Calculated properties

AlCu2Ti3 in Pmmn, no. 59 | DFT (PBE) | calculated VBM–CBM gap: 0.00 eV
Cs2O (caesium oxide) in Pnnm, no. 58, (0 0 1) surface, film thickness 6.3 Å | PBEsol+D3 | electron affinity: 0.45 eV [experiment: Cs2O (R-3m): electron affinity 0.6 eV (approximate)]
delta3-molybdenum mononitride, neutral V_Mo (site 1 of 2), 32-atom simulation cell, N-rich chemical potentials | DFT (PBEsol) (remark: doubtful) | defect formation enthalpy ΔHf: 0.22 eV
α-lithium iodate | PBE+D3(BJ) | calculated largest eigenvalue gap in the neighborhood of the Fermi level: 3.507 eV | calculated E_LUMO − E_HOMO: 3.507 eV [experiment: band gap 4.0 eV (298 K)]
CaSi2, (11-20) film, about 8 Å thick, with Sr for the outermost Ca | DFT (PBE) | mean nearest-neighbor separation: 2.651 Å | vertical distance between the top and bottom atoms: 6.517 Å | distance from a substituent to the closest unsubstituted atom of the slab: 3.293 Å
WSSe in P3m1, no. 156, two-dimensional structure, 1 ML | DFT-LDA | calculated VBM–CBM gap: 1.71 eV [experiment: WSSe (P3m1): optical gap 1.89 eV (film, 1 layer, 4 K, reflectance contrast and photoluminescence)]
A15 IrNb3, neutral V_Ir, 32-atom simulation cell, Ir-rich chemical potentials | PET-MAD-S 1.6 (machine-learned potential) | defect formation enthalpy ΔHf: 4.85 eV
Si2CGe (11-20) surface in P3m1, no. 156, film thickness 6.8 Å | DFT-LDA (remark: doubtful: it includes the strain energy of another functional's geometry) | E_surf: 0.55 J/m²
K2H4PN in Pm, no. 6 | DFT (r2SCAN) (remark: doubtful: the cell and its end members may not have kept one structure) | ΔH_mix relative to KH2N (P21/m) and KH2P (P21/m): 16.50 meV per atom
Al6P2AsSb3 in Pmm2, no. 25 | PBE0+D3(BJ) | calculated largest eigenvalue gap in the neighborhood of the Fermi level: 2.151 eV | calculated E_LUMO − E_HOMO: 2.151 eV
MnLaSi2 (0 0 1) surface in Cmcm, no. 63, film thickness 6.0 Å | r2SCAN+rVV10 (remark: doubtful: it includes the strain energy of another functional's geometry) | E_surf: 1.47 J/m²
MoWN2 (11-20) surface in P63/mmc, no. 194, film thickness 7.0 Å | DFT (PBE) | density of states within about 0.2 eV of the Fermi energy: 0.563 states/eV per atom
CsCl-type RhMg (1 1 0) surface in Pm-3m, no. 221, film thickness 6.5 Å | DFT (PBE) | density of states within about 0.2 eV of the Fermi energy: 0.995 states/eV per atom
SnZr2HfS8 in Cm, no. 8 | PBE+D3(BJ) | ΔEf: -1.36 eV atom⁻¹
NbTiO4 in I-4m2, no. 119 | DFT (PBEsol) (remark: doubtful) | density of states within about 0.4 eV of the Fermi energy: 0.502 states/eV per atom | spin polarization near the Fermi level: 42.78 % | largest local spin magnetic moment μ_spin: 0.406 μ_B
IrCoMn2Si2 in Pmc21, no. 26 | r2SCAN+rVV10 (remark: doubtful: it includes the strain energy of another functional's geometry) | ΔEf: -0.53 eV atom⁻¹
IrO2 (iridium oxide) in P42/mnm, no. 136, (1 1 0) surface, film thickness 6.4 Å | RPBE | density of states within about 0.2 eV of the Fermi energy: 0.657 states/eV per atom
sinoite (disilicon dinitride oxide), neutral V_N, calculated in a cell of 30 atoms | DFT (r2SCAN) | cell spin magnetic moment: 1 μ_B | largest local spin magnetic moment μ_spin: 0.186 μ_B
CdZn3O4 in P3m1, neutral O vacancy (site 2 of 4), 32-atom cell, from the pure elements | DFT (PBEsol) | defect formation enthalpy ΔHf: 3.99 eV
chalcopyrite cadmium germanium arsenide, neutral As_Ge, 32-site supercell, all Δμ = 0 relative to the elemental phases | DFT (r2SCAN) | defect formation enthalpy ΔHf: 1.11 eV
fcc calcium (1 1 0) surface, film thickness 9.6 Å | PBE+D3(BJ) | density of states within about 0.2 eV of the Fermi energy: 1.465 states/eV per atom
Na2Te (sodium telluride) in Pnma, no. 62, (0 1 0) surface, film thickness 7.2 Å | DFT (PBE) | electron affinity: 2.94 eV
β-lead(II) oxide in Pbcm, no. 57, Sb_Pb, substitution level 1/16 | rVV10 | substitution energy: 0.58 eV
Sn2S3Se in Cm, no. 8 | HSE06@PBE | calculated largest eigenvalue gap in the neighborhood of the Fermi level: 1.796 eV | calculated E_LUMO − E_HOMO: 1.796 eV